Computed values

MgTiFe4 in No. 216, substitutional zinc impurity at the magnesium site (Zn_Mg), 1 in 4 by r²SCAN (remark: doubtful) → lattice constant a 6.857 Å, mean distance from the doped site to its 16 nearest neighbours 2.858 Å, change in volume per atom -1.363 %
LaHg2 in No. 191 by r²SCAN → lattice constant a 5.017 Å, lattice constant c 3.674 Å, density 11.20 g/cm³, mean distance to the nearest neighbour 3.074 Å, shortest distance between two atoms 2.896 Å; vs expt.: a = 4.958, c = 3.64 Å (diffraction)
TaWSe3Te in No. 187 by r2SCAN+rVV10 → lattice constant a 3.436 Å, lattice constant c 26.75 Å
Zr4MgTi11Ru8 in No. 107 by r²SCAN → lattice constant a 6.174 Å, lattice constant c 20.56 Å
In8As7Sb in No. 115, substitutional titanium impurity at the indium site (Ti_In) (next to 3 As and 1 Sb), 1 in 16 by r²SCAN → lattice constant a 8.680 Å, lattice constant c 6.174 Å, mean distance from the doped site to its 4 nearest neighbours 2.581 Å, change in volume per atom -0.805 %
RbSr2O6I in R-3, Cl substituting for I, 1 in 4 by HSE06 → lattice constant a 6.185 Å, lattice constant c 14.36 Å, mean distance from the doped site to its 6 nearest neighbours 1.678 Å, change in volume per atom -4.700 %
Mg3Y3Ir2Zn in P31m, Ta substituting for Y, 1 in 9 by r²SCAN → lattice constant a 7.386 Å, lattice constant c 3.941 Å, mean distance from the doped site to its 11 nearest neighbours 3.003 Å, change in volume per atom -2.015 %
MnGa2S2Se2 in No. 1 by r²SCAN → lattice constant a 5.567 Å, lattice constant b 5.598 Å, lattice constant c 6.543 Å
MgLa4N in P-1, C substituting for N, 1 in 6 by r²SCAN → lattice constant a 6.490 Å, lattice constant b 7.140 Å, lattice constant c 8.472 Å, mean distance from the doped site to its 6 nearest neighbours 2.606 Å, change in volume per atom 0.542 %
ZrZn2Al5 in No. 2 by r²SCAN → lattice constant a 3.948 Å, lattice constant b 3.972 Å, lattice constant c 8.874 Å, density 4.388 g/cm³, mean distance to the nearest neighbour 2.640 Å, mean distance from Zr to its 12 nearest neighbours 2.892 Å
WMo3Se4Te4 in No. 25 by r2SCAN+rVV10 → lattice constant a 3.428 Å, lattice constant b 13.78 Å, lattice constant c 5.913 Å
Ga2AlB2As5 in No. 160, substitutional germanium impurity at the gallium site (Ge_Ga) (site 2 of 2), 1 in 6 by r²SCAN → lattice constant a 3.766 Å, lattice constant c 46.83 Å, mean distance from the doped site to its 4 nearest neighbours 2.433 Å, change in volume per atom 0.438 %